Task: estimate the evGW0 result for LaYO2(O2) (Cm).
Answer: theoretical band-gap energy 6.63 eV

Q: What does r²SCAN give for Gd$_3$GaO(100) (Pm-3m, no. 221) (remark: on the Gd2O side of (100), next to Gd)?
A: The DFT-r2SCAN reaction barrier for H$_2$ dissociation from the adsorbed molecular precursor is 0.07 eV, the E$_{ads}$(dissociated H$_2$, adjacent fragments, r2SCAN) is -1.28 eV and the energy of the H$_2$ dissociation transition state with the r2SCAN functional is -0.20 eV.

Experiment gives LiCu3TiTe4 (P-43m) a band gap of 1.34 eV (powder, diffuse reflectance).
Q: What does HSE give for LiCu3TiTe4 (P-43m)?
A: The theoretical band-gap energy is 1.76 eV.

Q: What does r2SCAN+rVV10 give for Nb$_3$Ir(211) (Pm-3n, no. 223)?
A: The electron work function is 4.10 eV.

Q: What does r²SCAN give for full-Heusler Fe$_2$TiSi(110) (spin-restricted)?
A: The electron work function is 4.42 eV.

Q: What does r2SCAN+rVV10 give for BaSi(PO$_4$)$_2$ (C2/m, no. 12)?
A: The calculated density is 4.00 g/cm³, the formation energy with respect to competing phases is -31 meV/atom and the E$_{coh}$ is 5.96 eV/atom.

Q: What does r²SCAN give for the (210) surface of HfNbN2 (P4/mmm)?
A: The electron work function is 2.80 eV.

Q: What does r²SCAN give for Sr$_3$Cu$_2$Fe$_2$O$_5$Se$_2$ (I4/mmm, no. 139)?
A: The modulus of rigidity is 49 GPa and the E is 125 GPa.

Task: estimate the HSE result for Cd$_3$V$_2$O$_8$ (P2$_1$, no. 4).
Answer: theoretical minimum direct band gap 4.45 eV and theoretical SOC-corrected band gap 4.36 eV

Task: estimate the r²SCAN result for the (101) surface of TiVP (Pnma).
Answer: electron work function 3.84 eV

Task: estimate the r²SCAN result for Mn$_3$TeO$_6$(10-11) (R-3, no. 148).
Answer: surface energy γ 0.72 J/m²

As measured, SrGeO3 (C2/c) has a volume of 15.91 Å³/atom (293 K, diffraction).
Q: What does HSE give for perovskite SrGeO$_3$?
A: The volume is 10.9 Å³ per atom.

Q: What does HSE give for RbKSrNb$_6$Cl$_{18}$ (R3, no. 146)?
A: The volume is 25.4 Å³ per atom.

Task: estimate the r²SCAN result for Li$_2$ZnSiTe$_4$(100) (I-42m, no. 121).
Answer: surface energy γ 0.36 J/m²

Task: estimate the r²SCAN result for C11b WSi$_2$(110).
Answer: E$_{ads}$(O) from r2SCAN -0.87 eV, E$_{ads}$(C) from r2SCAN 1.76 eV and difference in adsorption energies (C minus O) at the r²SCAN level 2.63 eV

Task: estimate the r²SCAN result for MgNb$_2$Ru$_3$(10-13) (P-3m1, no. 164).
Answer: electron work function 4.32 eV

Q: What does HSE give for Rb$_2$CO$_3$ (P2$_1$/c, no. 14)?
A: The theoretical minimum direct band gap is 5.31 eV.

Task: estimate the r2SCAN+rVV10 result for AgCu$_{16}$Hg$_8$Si$_7$Te$_{24}$S$_8$(111) (Cm, no. 8).
Answer: surface energy γ 0.47 J/m²

Task: estimate the HSE result for GdCrO4 (I41/amd).
Answer: theoretical band-gap energy 1.82 eV

Task: estimate the r²SCAN result for Nb$_2$MoRu (Fm-3m, no. 225).
Answer: calculated density 9.82 g/cm³, formation energy with respect to competing phases -31 meV/atom, E$_{coh}$ 6.48 eV/atom and density of states at the Fermi level 0.43 per eV per atom

Task: estimate the the study of a defect (r2SCAN, against HSE06's band edges) result for Sb substituting for Ti (SbTi) in layered perovskite Ca$_3$Ti$_2$O$_7$.
Answer: defect formation energy for a midgap Fermi level, minimized over the allowed atomic chemical potentials -1.08 eV

Task: estimate the r2SCAN+U result for AgMnF4 (P2_1/c) (remark: the magnetic order is undecided).
Answer: net spin moment 0.67 Bohr magnetons per atom

Q: What does r²SCAN give for Sc$_2$SnC MAX phase?
A: The net spin moment is 0.00 Bohr magnetons per atom.

Q: What does r2SCAN+rVV10 give for SiSeS (P2$_1$/c, no. 14)?
A: The volume is 25.0 Å³ per atom.

Q: What does RPBE give for Ni$_3$RhGe$_8$(221) (Pm-3m, no. 221) (spin-restricted)?
A: The surface energy γ is 0.65 J/m².

Q: What does r2SCAN+D4 give for Zr2PTe2 (R-3m)?
A: The E$_{form}$ is -1.29 eV/atom.

Q: What does RPBE give for Ca$_3$Pd$_2$Zn$_2$As$_4$(0001) (P-3m1, no. 164)?
A: The RPBE ΔE$_{ads}$(*H) is 0.35 eV.

Q: What does r²SCAN give for Fe$_3$NiSi (P2$_1$3, no. 198)?
A: The E$_{form}$ is -0.25 eV/atom.

Task: estimate the HSE result for PbMg$_7$Al$_8$O$_8$N$_8$ (P1, no. 1).
Answer: net spin moment 0.00 Bohr magnetons per atom

Task: estimate the HSE result for PrInTe$_2$ (R-3m, no. 166) (remark: 4f levels left out).
Answer: theoretical minimum direct band gap 1.17 eV

Task: estimate the r2SCAN+rVV10 result for chalcopyrite MgSnAs$_2$(110) (against: GaAs).
Answer: semi-local DFT ionization potential (IP) 5.35 eV and electron affinity χ from a semilocal functional 4.45 eV

Q: What does r2SCAN+rVV10 give for ScIn$_3$S$_6$ (R-3, no. 148)?
A: The net spin moment is 0.00 Bohr magnetons per atom.